When Hf3NbAl2C2 (No. 156) is calculated with MACE-MPA-0 (machine-learned potential), the average volume per atom is 16.2 Å^3/atom. We ran rigid-ion Morse (force field) on layered perovskite distrontium titanate and found that its average volume per atom is 13.8 Å^3/atom. When it is measured, the volume is 13.58 Å³/atom (diffraction).